When ordered LiTa₀.₅Nb₀.₅O₃ (space group R3̄) is calculated with SevenNet-0 (machine-learned potential), the formation enthalpy is -2.61 eV per atom.
We ran PBE+U on Li2MnPtO4 (space group P2/c) and found that its a-axis lattice constant is 5.197 Å, its cell parameter along the b axis is 6.248 Å, its c is 5.350 Å and its cell angle beta (conventional cell) is 109.1 degrees.
We ran rVV10 on SnF₂Br₂ (space group Cmmm) (ε_biax = -1.2% in the (010) plane) and found that its energy relative to the unstrained structure is 2.953 meV per atom and its average in-plane normal stress (+ tensile, − compressive) is -1.433 GPa.
When β-Si₃N₄ (initial symmetry P63/m) is calculated with MACE-MPA-0 (machine-learned potential), the polycrystalline shear modulus in the Voigt-Reuss-Hill approximation is 127.0 GPa, the isotropic Young's modulus in the Voigt–Reuss–Hill (VRH) scheme is 323.8 GPa, the C11 is 413.9 GPa, the C12 is 173.7 GPa, the C13 is 118.8 GPa and the C33 is 501.9 GPa. Experimentally, Si3N4 (P63/m) has a shear modulus of 120 GPa (β, ceramic, sintered with 2 wt% Al2O3 and 6 wt% Y2O3, over 99.5% dense), a Young's modulus of 300 GPa (ceramic, hot-pressed, fully dense), a C11 of 433 GPa (single crystal, Brillouin scattering), a C12 of 195 GPa (single crystal, Brillouin scattering), a C13 of 127 GPa (single crystal, Brillouin scattering) and a C33 of 574 GPa (β, single crystal).
When Au is calculated with DFT-LDA, the electronic DOS in a window of about ±0.2 eV centered on the Fermi energy is 0.297 states/eV per atom and the Fermi-surface average of vF is 13.03 10⁵ m/s.
When Heusler MnCo₂Si is calculated with GGA-PBE, the volume per atom is 11.2 A^3/atom. Experiment gives it a volume of 11.09 Å³/atom (diffraction).
When TiSnBa₂O₆ (space group P4/mmm) (at a pressure of 8 GPa) is calculated with HSE06 hybrid DFT, the calculated bandgap energy is 3.26 eV.
When TiHf2NbC4 (space group C2/m) (-1.6% biaxial strain in the (100) plane) is calculated with r2SCAN meta-GGA, the maximum distance from Hf to its first-shell neighbors is 2.292 Å and the ε⊥ (normal to the (100) plane) is 0.815 %.
We ran GGA-PBE on Cu3Au-type Pt₃V (ε_biax = -1.5% in the (111) plane) and found that its a-axis lattice constant is 3.892 Å, its mass density is 17.92 g/cm³, its average distance from each atom to its closest neighbor is 2.728 Å, its minimum first-shell distance around Pt is 2.728 Å, its maximum distance from Pt to its first-shell neighbors is 2.776 Å and its ε⊥ (normal to the (111) plane) is 1.103 %. In experiments on unstrained Pt3V (Pm-3m), a = 3.879 Å (diffraction).
We ran GFN1-xTB (tight binding) on Ga₃P₂As (space group Imm2) (constrained to the In₃P₂As lattice) and found that its polycrystalline shear modulus in the Voigt-Reuss-Hill approximation is 25.96 GPa, its isotropic Young's modulus in the Voigt–Reuss–Hill (VRH) scheme is 59.48 GPa, its Poisson's ratio (Voigt–Reuss–Hill average) is 0.145, its vL (polycrystal) is 4.201 km s⁻¹, its polycrystalline shear wave velocity is 2.706 km s⁻¹ and its Debye temperature from elastic constants is 294.8 K.
We ran PET-OMat-S (machine-learned potential) on AuBiTe2 (space group P3m1) and found that its formation enthalpy is -0.01 eV per atom.
We ran GGA-PBE on SnGeSiN₄ (space group Pm) (remark: doubtful) and found that its hole effective mass (harmonic mean over directions) is 2.217 m_e.
When NiTiGe (space group Pnma) is calculated with GGA-PBE, the a-axis lattice constant is 6.250 Å, the cell parameter along the b axis is 3.751 Å and the c is 7.158 Å. When NiTiGe (Pnma) is measured, a = 6.244, b = 3.747, c = 7.147 Å (powder, experimental cell quoted from ICSD 53862, on the paper's own axes).
We ran GGA-PBE on Cd₂B₂O₅ (space group P1̄) (ε_biax = +1% in the (010) plane) (remark: doubtful) and found that its hole effective mass (harmonic mean over directions) is 3.988 m_e.
When La2NiTiO6 (space group Fm-3m) is calculated with GGA-PBEsol, the volume per atom is 11.6 A^3/atom.
When cubic BaPbO3 (space group Pm-3m) is calculated with TPSS (remark: doubtful: it includes the strain energy of another functional's geometry), the formation enthalpy is -1.77 eV per atom.
We ran r2SCAN meta-GGA on CdGeO₃ (space group R3̄c) (ε_biax = -2% in the (0001) plane) and found that its electron effective mass m* is 0.22 m_e.
We ran PET-OMat-S (machine-learned potential) on VNbTa₂O₁₀ (space group Pm) (remark: without LO-TO splitting) and found that its highest Γ-point phonon frequency is 971 1/cm.
We ran HSE06 hybrid DFT on CsRbMnH6 (space group F-43m) (on the lattice of CsKMnH6) and found that its largest single-site spin moment (m_max) is 2.400 Bohr magnetons.
When CuAu-ordered In₀.₅Ga₀.₅Sb (space group P4̄m2) is calculated with PBE+D3(BJ) (remark: doubtful: it includes the strain energy of another functional's geometry), the E − E(P3m1) is -6.43 meV per atom.
When MnFe2Co (space group P2/m) (-1% biaxial strain in the (001) plane) is calculated with PET-OMat-S (machine-learned potential), the volume per atom is 11.2 A^3/atom.
When V₂O₅ (space group I4/mmm) is calculated with GGA-PBE, the electronic DOS in a window of about ±0.2 eV centered on the Fermi energy is 0.301 states/eV per atom.
We ran GGA-PBEsol on NbMn2 (space group P63/mmc) and found that its electronic DOS in a window of about ±0.4 eV centered on the Fermi energy is 1.449 states/eV per atom.
We ran CHGNet 0.3.0 (machine-learned potential) on In₄NAs₃ (space group Pmm2) (ε_biax = +2% in the (010) plane) and found that its volume per atom is 25.9 A^3/atom.
When NbLaBa₂O₆ (space group C2/m) (-3.6% (001) biaxial strain, out-of-plane dimension fixed) is calculated with GGA-PBEsol, the hole effective mass (harmonic mean over directions) is 2.236 m_e, the energy relative to the unstrained structure is 38.22 meV per atom and the average in-plane normal stress (+ tensile, − compressive) is -11.57 GPa.
When Ga₃CdZn₂Sc₃O₁₂ (space group Cm) (-3% [010] uniaxial strain, lateral dimensions fixed) is calculated with GGA-PBEsol, the calculated lowest direct bandgap is 2.190 eV.
We ran GGA-PBE on AlGaInSb₃ (space group P3m1) (remark: doubtful) and found that its C44 is 21.93 GPa, its Poisson's ratio (Voigt–Reuss–Hill average) is 0.278, its estimated Vickers hardness (empirical correlation) is 3.369 GPa, its vL (polycrystal) is 3.827 km s⁻¹, its polycrystalline shear wave velocity is 2.122 km s⁻¹ and its Debye temperature from elastic constants is 221.2 K.
We ran GGA-PBEsol on Fe₃RuSi₄ (space group R3) (ε_biax = -1% in the (0001) plane) (remark: doubtful: the gap is so narrow that the bands may be crossed or inverted) and found that its calculated bandgap energy is 0.09 eV.
When ordered GaP₀.₆As₀.₄ (space group R3m) is calculated with GFN1-xTB (tight binding), the polycrystalline shear modulus in the Voigt-Reuss-Hill approximation is 35.37 GPa, the isotropic Young's modulus in the Voigt–Reuss–Hill (VRH) scheme is 89.58 GPa, the C11 is 116.9 GPa, the C12 is 40.81 GPa, the C13 is 33.68 GPa and the C33 is 124.8 GPa.
When an atomically thin sheet of ZrSe₃ (strained -0.8% along both in-plane axes) is calculated with optB86b-vdW, the conduction band minimum below the vacuum level is 5.11 eV.
When ordered Ge₀.₇₅Si₀.₂₅ (space group P3m1) (uniaxial [0001] strain of -0.5%) is calculated with GGA-PBE, the calculated bandgap energy is 0.00 eV.
When MoSnCu₆S₈ (space group Pm) (ε_biax = -0.5% in the (001) plane) is calculated with PET-MAD-S 1.6 (machine-learned potential), the volume per atom is 18.7 A^3/atom.